LuMn6Sn6 (P6/mmm): theory against experiment

Lattice constant c: measured: 8.994 Å; 8.989 Å (powder X-ray diffraction) | calculated: DFT-r2SCAN 9.145 Å
Lattice constant a: measured: 5.507 Å | calculated: DFT-r2SCAN 5.645 Å